Li2Al2SeS3 (Amm2), P1 order with 50% unlike pairs by r²SCAN -> volume 21 Å³/atom
MoW3SSe7 (Cm) by rev-vdW-DF2 -> volume 20 Å³/atom
Si2CN4 (Aea2), +1% uniaxial strain along [010] by r²SCAN -> volume 13 Å³/atom
PbSe (lead selenide) (No. 186) by GFN1-xTB (tight binding) (remark: doubtful: it relaxed to a cell whose proportions differ from the given one's by over 8%) -> volume 29 Å³/atom; vs measured: PbSe (Fm-3m): volume = 28.71 Å³/atom (diffraction)
ZnBr3 (C2) by r²SCAN -> volume 33 Å³/atom
Sr₃GeH₂ (No. 63) by PET-OMat-S (machine-learned potential) -> volume 26 Å³/atom
Hf-Zr-Co compound Hf₂ZrCo (No. 36), uniaxial strain ε = -1.6% along [100] by HISS -> volume 19 Å³/atom
CaV₂O₆ (calcium metavanadate) (No. 12), uniaxial strain ε = -1% along [010] by PET-OMAD-S (machine-learned potential) -> volume 15 Å³/atom
WSe₂ (tungsten diselenide) (No. 187), at 1.5 GPa by GFN1-xTB (tight binding) -> volume 19 Å³/atom; vs measured: WSe2 (P63/mmc) at ambient pressure: volume = 20.15 Å³/atom (diffraction)
zirconium iridium copper silicide (Zr₂Ir₃CuSi₄) (No. 115), biaxial ε∥ = +2%, (001) plane by MACE-MPA-0 (machine-learned potential) -> volume 16 Å³/atom
Ca-La-Pd-Pb compound CaLaPd₂Pb₂ (No. 164) by HISS -> volume 24 Å³/atom
tetradymite-type Sb₂SeTe₂, biaxial ε∥ = -2%, (112̄0) plane by SCAN+rVV10 -> volume 30 Å³/atom; vs measured: unstrained Sb2SeTe2 (R-3m): volume = 30.32 Å³/atom (302 K, diffraction)